* α-quartz SiO2 (P3221): r²SCAN (remark: doubtful) cell volume per atom 12.7 A^3/atom [experiment: volume 12.58 Å³/atom (diffraction)]
* SnHfPb2O6 (Pmm2, no. 25), -0.8% uniaxial strain parallel to [100]: PBEsol cell volume per atom 13.8 A^3/atom
* NiPSe3 (R3, no. 146), (0001) in-plane biaxial strain of +1.5%, no out-of-plane cell relaxation: TASK magnetization M 0.00 Bohr magnetons per atom
* Ni4PtPd2Fe (P4mm, no. 99), at the lattice parameters of FeCo2PtNi4: PBE mean nearest-neighbour (NN) spacing 2.466 Å, average distance from the Pd site to its 12 nearest neighbors 2.606 Å
* InH2Cl (P6/mmm, no. 191): r²SCAN electronic DOS in a window of about ±0.2 eV centered on the Fermi energy 0.143 states/eV per atom
* InGaP2 (Pmn21), -2.25% biaxial strain in the (001) plane: GW (G₀W₀@PBE) calculated lowest direct bandgap 1.519 eV [experiment: unstrained Ga0.5In0.5P (alloy, F-43m): band gap 1.9 eV (298 K, direct, disordered, lattice-matched to GaAs, spectroscopic ellipsometry)]
* CoCl2 (C2/m): rVV10 largest single-site spin moment (m_max) 2.475 μ_B [experiment: CoCl2 (rhombohedral, R-3m): ordered moment 3.1 μB (for Co, neutron diffraction)]
* MoTeO6 (Pmn21, no. 31): rev-vdW-DF2 lattice constant a 3.780 Å, b-axis length 13.55 Å, c-axis lattice parameter 3.809 Å, crystal density 5.440 g/cm3, mean nearest-neighbour (NN) spacing 1.844 Å
* NbMo2TiS8 (P3m1, no. 156), +2% biaxial strain parallel to (0001): GFN1-xTB (tight binding) electronic DOS in a window of about ±0.4 eV centered on the Fermi energy 0.465 states/eV per atom, elastic strain energy 7.497 meV per atom, half-trace of the in-plane stress tensor (compression negative) 3.225 GPa
* Pt2Pd2GeSi3 (Pm), -1.5% biaxial strain in the (001) plane: PBEsol calculated band gap Eg 0.00 eV
* B1 LuSe: BLYP (remark: doubtful: it includes the strain energy of another functional's geometry) formation energy -1.46 eV per atom
* Mg2SSe (P3m1): PBEsol (remark: without LO-TO splitting) highest-frequency Γ mode without LO–TO splitting 331 cm-1